{"compound": "Au3 Mg3 Pd2", "space_group": "Pmmm", "method": "r2SCAN", "bulk elastic modulus [GPa]": 117}
{"compound": "Y2RuB10", "space_group": "Pbam", "method": "r2SCAN", "bulk elastic modulus [GPa]": 186}
{"compound": "Mg1 O12 V5", "space_group": "P1", "method": "r2SCAN+U", "bulk elastic modulus [GPa]": 127}
{"compound": "As1 Si1 Te3", "space_group": "R-3", "method": "r2SCAN+rVV10", "bulk elastic modulus [GPa]": 28}
{"compound": "Ge1 Pd1 Sn2 Sr1", "space_group": "I4mm", "method": "r2SCAN", "bulk elastic modulus [GPa]": 68}
{"compound": "Se1 Sn3 Zr5", "space_group": "P6₃/mcm", "method": "r2SCAN", "bulk elastic modulus [GPa]": 117}
{"compound": "Y6ZnTe3Se2", "space_group": "C2/m", "method": "r2SCAN+rVV10", "bulk elastic modulus [GPa]": 68}
{"compound": "Fe3 Hf2 Si4", "space_group": "Cmce", "method": "r2SCAN", "bulk elastic modulus [GPa]": 181}
{"compound": "Ga1 O6 Sc3", "space_group": "Cmc2₁", "method": "r2SCAN", "bulk elastic modulus [GPa]": 173}
{"compound": "As4 Hf3 Ni3 Pd1", "space_group": "Pm", "method": "r2SCAN", "bulk elastic modulus [GPa]": 145}
{"compound": "rhombohedral LaWN₃", "method": "r2SCAN", "bulk elastic modulus [GPa]": 182}
{"compound": "As3 Ge3 Ti10", "space_group": "P-62m", "method": "r2SCAN", "bulk elastic modulus [GPa]": 138}
{"compound": "EuNiGe3", "space_group": "I4mm", "method": "r2SCAN", "bulk elastic modulus [GPa]": 90, "experimental value": "bulk modulus = 79 GPa (high-pressure XRD)"}
{"compound": "LiNiCoF6", "space_group": "P42nm", "method": "r2SCAN+U", "bulk elastic modulus [GPa]": 91}
{"compound": "Ru1 Si2 Ti1 Y2", "space_group": "P-4m2", "method": "r2SCAN", "bulk elastic modulus [GPa]": 105}
{"compound": "Ge4 La1 Pd6", "space_group": "P-6m2", "method": "r2SCAN", "bulk elastic modulus [GPa]": 146}
{"compound": "O5 Si1 V1 Zn1", "space_group": "P-1", "method": "r2SCAN+U", "bulk elastic modulus [GPa]": 134}
{"compound": "Al3 Y3 Zn1", "space_group": "C2/m", "method": "r2SCAN", "bulk elastic modulus [GPa]": 70}
{"compound": "Ti4Co7Sn6", "space_group": "R-3m", "method": "r2SCAN", "bulk elastic modulus [GPa]": 121}
{"compound": "Co1 Ni4", "space_group": "I4/m", "method": "r2SCAN", "bulk elastic modulus [GPa]": 219}
{"compound": "Ag1 Ca2 Pd1", "space_group": "P2₁/m", "method": "r2SCAN", "bulk elastic modulus [GPa]": 46}
{"compound": "SrRuIrSi2", "space_group": "I-4m2", "method": "r2SCAN", "bulk elastic modulus [GPa]": 99}
{"compound": "Hf1 Si2 Ti2", "space_group": "P4/mbm", "method": "r2SCAN", "bulk elastic modulus [GPa]": 148}
{"compound": "Ga5 Ni1 Zr1", "space_group": "P4/mmm", "method": "r2SCAN", "bulk elastic modulus [GPa]": 111}
{"compound": "La2 Sn3 Zn3", "space_group": "Pmmm", "method": "r2SCAN", "bulk elastic modulus [GPa]": 56}
{"compound": "Ge4 Ni3 Y2 Zn1", "space_group": "P-4m2", "method": "r2SCAN", "bulk elastic modulus [GPa]": 122}
{"compound": "Hf2Pt2Cu2InAl", "space_group": "P-4m2", "method": "r2SCAN", "bulk elastic modulus [GPa]": 168}
{"compound": "Nb2 O6 Ta1", "space_group": "P4₂/mnm", "method": "r2SCAN", "bulk elastic modulus [GPa]": 243}
{"compound": "P1 Sr3", "space_group": "R-3m", "method": "r2SCAN+rVV10", "bulk elastic modulus [GPa]": 17}
{"compound": "Hf5 Sc1", "space_group": "P-62m", "method": "r2SCAN", "bulk elastic modulus [GPa]": 100}
{"compound": "Al1 Mn1 S4 Sc1", "space_group": "Imma", "method": "r2SCAN", "bulk elastic modulus [GPa]": 85}
{"compound": "C2 N4 Sr1 Zn1", "space_group": "Cmcm", "method": "r2SCAN", "bulk elastic modulus [GPa]": 73}